DFT results

According to PBEsol, Si5C in I-4m2 (+2% uniaxial strain along [001]) has a volume of 16.5 Å³/atom.

At the LDA level, ZnCdSe₂ in P4̄m2 shows a volume of 24.7 Å³/atom.

At the PBE level, NaAg4Cl5 in C2/m shows a volume of 22.2 Å³/atom.

At the MACE-MPA-0 (machine-learned potential) level, SnMnAg₂S₄ in I4̄2m shows a volume of 23.9 Å³/atom.

According to PET-MAD-S 1.6 (machine-learned potential), NaIO₂F₂ in Cmcm ((010) plane strained biaxially by +1.2%) has a volume of 15.8 Å³/atom. Measurements on unstrained NaIO2F2 (Cmcm) find a volume of 15.43 Å³/atom (293 K, diffraction).

At the PBEsol level, Hf3VO8 in P-4m2 shows a volume of 10.5 Å³/atom.

At the PBEsol level, HgCuAuI₄ in P222 shows a volume of 32.9 Å³/atom.

According to r2SCAN, InB4As5 in R3m has a volume of 16.7 Å³/atom.